B3N2Sb (space group I-4m2) by GGA-PBEsol → volume 9.7 Å³/atom
zinc-blende indium(III) phosphide, (111) in-plane biaxial strain of -1% by Vashishta (force field) → volume 25.0 Å³/atom; vs expt.: unstrained InP (F-43m): volume = 25.27 Å³/atom (diffraction)
AgIn (space group P-6m2) by r²SCAN (remark: without LO-TO splitting) → highest optical phonon frequency at Γ 151 cm⁻¹
YScAl2N4 (space group R-3m) by GGA-PBEsol → formation energy per atom -1.52 eV atom⁻¹